PrOI (P4/nmm): theory against experiment

Volume: calculated: rev-vdW-DF2 25.8 Å³/atom; PBE 27.85 Å³/atom; PET-OMat-S (machine-learned potential) 27.86 Å³/atom; r2SCAN+D4 26.37 Å³/atom; r2SCAN 27.15 Å³/atom; r2SCAN+rVV10 25.87 Å³/atom; optB86b-vdW 25.72 Å³/atom | expt.: 25.49 Å³/atom (diffraction)
Lattice constant a: calculated: PBE 4.059 Å | expt.: 4.086 Å
Lattice constant c: calculated: PBE 10.14 Å | expt.: 9.162 Å (PbFCl type)